How well do first-principles methods describe Eu2Rh5B4 (Fmmm)?

Volume. Calculations give 13.94 Å³/atom with r²SCAN and 14.32 Å³/atom with PBE+U. In the lab it is 13.91 Å³/atom (diffraction).